DFT results

Q: What does G₀W₀@HSE06 with spin-orbit coupling give for Ag2GeTeO6 (R3) (start: HSE06)?
A: The calculated electronic band gap is 2.78 eV.

Q: What does RPBE give for the (111) surface of Pd11Sb2As2 (Fd-3m)?
A: The DFT-RPBE adsorption energy E$_{ads}$ of H is -0.36 eV, the DFT-RPBE adsorption energy E$_{ads}$ of S is -0.84 eV and the RPBE adsorption energy difference E$_{ads}$(H) − E$_{ads}$(S) is 0.48 eV.

Q: What does r²SCAN give for ordered Cu$_2$Se$_{0.375}$S$_{0.625}$ (P1)?
A: The volume per atom is 16.6 Å³ per atom.

Task: estimate the r²SCAN result for rock-salt CrN (Fm-3m).
Answer: bulk modulus 267 GPa
Experimentally, CrN (Fm-3m) has a bulk modulus of 257 GPa (powder, 300 K, synchrotron X-ray diffraction in a large-volume press).